Sn₃SeTe₂ [C2/m] (-0.8% [010] uniaxial strain) was studied in r2SCAN, where its cell volume per atom equals 30.5 A^3/atom. Within GW (G₀W₀@PBEsol), Ga₂SeS [P-6m2] is found to have a computed E_g of 1.91 eV. Within PET-MAD-S 1.6+D3(BJ) (machine-learned potential), Al2O3 [R3m] (+2.4% uniaxial strain along [0001], other dimensions held) is found to have an E_strain of 6.520 meV/atom and a σ_uniaxial (tensile > 0) of 9.508 GPa. Within PET-MAD-S 1.6 (machine-learned potential), intermetallic Os₂AgZn₄Ga [R-3m] is found to have a lowest zone-center optical phonon frequency (negative if imaginary) of 53.12 cm⁻¹. zinc sulfide [P6₃/mmc] was studied in PW91, where its computed E_g equals 0.34 eV. As measured, ZnS (zincblende, F-43m) has a band gap of 3.7 eV (300 K). the titanium bismuth iron oxide TiBiFe₂O₆ [R3] (-0.75% [0001] uniaxial strain) was studied in PBEsol (remark: not the ground state), where its computed E_g equals 0.00 eV. Within LDA, the indium gallium nitride InGaN₂ [I-42d] is found to have a computed lowest direct bandgap of 0.518 eV. Experiment gives In0.5Ga0.5N (alloy, wurtzite, P63mc) a band gap of 1.75 eV (film, 295 K, optical absorption). Within LAK, arsenic [Cmce] is found to have a near-Fermi-level density of states (DOS, window half-width ≈ 0.4 eV) of 0.054 states/eV per atom.